Calculated properties

We ran r2SCAN+D4 on lanthanum oxyiodide (LaOI) [P4/nmm] (remark: without LO-TO splitting) and found that its highest-frequency Γ mode without LO–TO splitting is 463 cm^-1.
We ran r2SCAN+rVV10 on BeB2Te4 [I-4] (remark: without LO-TO splitting) and found that its highest-frequency Γ mode without LO–TO splitting is 564 cm^-1.
When NaBeAlN$_2$ [P2/m] is calculated with DFT (r2SCAN) (remark: without LO-TO splitting), the highest-frequency Γ mode without LO–TO splitting is 849 cm^-1.
We ran DFT (r2SCAN) on RbNaPb$_2$Te$_3$ [R3m] (remark: without LO-TO splitting) and found that its highest-frequency Γ mode without LO–TO splitting is 237 cm^-1.
When LiBaLaCl6 [P3] is calculated with r2SCAN+rVV10 (remark: without LO-TO splitting), the highest-frequency Γ mode without LO–TO splitting is 240 cm^-1.
When rubidium molybdate (Rb$_2$MoO$_4$) [C2/m] is calculated with DFT (r2SCAN) (remark: without LO-TO splitting), the highest-frequency Γ mode without LO–TO splitting is 906 cm^-1.
We ran DFT (r2SCAN) on LiMgH$_3$ [R3] (remark: without LO-TO splitting) and found that its highest-frequency Γ mode without LO–TO splitting is 1493 cm^-1.
When zirconium tetrabromide (ZrBr$_4$) [P2$_1$/c] is calculated with r2SCAN+rVV10 (remark: without LO-TO splitting), the highest-frequency Γ mode without LO–TO splitting is 289 cm^-1.
When yttrium oxide (Y$_2$O$_3$) [R$\bar{3}$c] is calculated with DFT (r2SCAN) (remark: without LO-TO splitting), the highest-frequency Γ mode without LO–TO splitting is 586 cm^-1. Measurements on Y2O3 (Ia-3) find a highest zone-centre phonon of 592 cm⁻¹ (powder, Raman).
We ran DFT (r2SCAN) on Th$_2$SiN$_4$ [Fddd] (remark: without LO-TO splitting) and found that its highest-frequency Γ mode without LO–TO splitting is 782 cm^-1.
When Pb$_2$Ti$_3$O$_8$ [C2/m] is calculated with r2SCAN+rVV10 (remark: without LO-TO splitting), the highest-frequency Γ mode without LO–TO splitting is 684 cm^-1.
We ran DFT (r2SCAN) on Rb$_2$Ca$_2$Si$_3$O$_9$ [Pc] (remark: without LO-TO splitting) and found that its highest-frequency Γ mode without LO–TO splitting is 1069 cm^-1.